Computed values

Within PBE, Y₂ScNbO₇ (Cm) is found to have a calculated smallest valence-to-conduction band gap at the same k-point of 4.268 eV.

Within LAK, a (001) slab of monoclinic NiP₂ (thickness t = 14.5 Å) is found to have a calculated bandgap energy of 0.00 eV. In the lab, bulk NiP2 (C2/c) shows a band gap of 0.73 eV (optical absorption edge at room temperature).

ScNbC2 (R-3m) was studied in PBEsol, where its mean atomic volume equals 11.4 Å³/atom.

Within PBEsol, N substituting for O (site 1 of 4) in Ba3ZrSn2O9 (P4/mmm) (1 in 18) is found to have an a-axis lattice constant of 4.169 Å, a cell parameter along the c axis of 12.45 Å, a ⟨d⟩ from the doped site to its 2 NNs of 2.101 Å and a volumetric strain based on volume per atom of 0.671 %.

The (11-20) surface of InGaNAs (R3m) (5.6 Å film) was studied in r2SCAN+D3(BJ), where its valence band maximum below the vacuum level equals 4.90 eV.

Pt₅Rh₃ (I4/mmm) was studied in PBEsol, where its enthalpy of formation equals -0.01 eV atom⁻¹.

Within SevenNet-0 (machine-learned potential), GeTiN₂O (P2₁) is found to have a bulk modulus B of 80 GPa.

MgZnSc₂Al₂O₈ (Imm2) was studied in SevenNet-l3i5 (machine-learned potential), where its bulk modulus B equals 161 GPa.

A (112̄0) slab of NaKCl₂ (R3̄m) (thickness t = 10.6 Å) was studied in PBE, where its calculated smallest valence-to-conduction band gap at the same k-point equals 4.289 eV.

Within PBE, K₂Li₂HfTiN₄ (I4̄2m) is found to have an average ε_∞ of 5.308, an orientationally averaged refractive index in the long-wavelength limit of 2.304 and an optical anisotropy Δn (n_e − n_o) of -0.676.

A two-dimensional crystal of Sb₂TeSe₂ was studied in PBE+D3, where its enthalpy of formation equals -0.11 eV atom⁻¹.

fluorite-type CoSi2 (Fm-3m) was studied in LDA, where its density of states within about 0.4 eV of the Fermi energy equals 0.348 states/eV per atom.

Within rev-vdW-DF2, a two-dimensional crystal of CrCl₃ (P3₂12) (2L) is found to have a cleaving energy of 0.16 J m-2.

Within LDA, a (100) slab of TaSiAs (P4/nmm) (thickness t = 8.7 Å) is found to have a work function φ of 4.68 eV.

CdZnTe₂ (P3m1) was studied in rev-vdW-DF2, where its enthalpy of formation equals -0.39 eV atom⁻¹.

Within PBE, a (101̄0) slab of YAl₂N₃ (P3̄m1) (thickness t = 10.8 Å) is found to have a specific surface energy of 2.37 J m-2.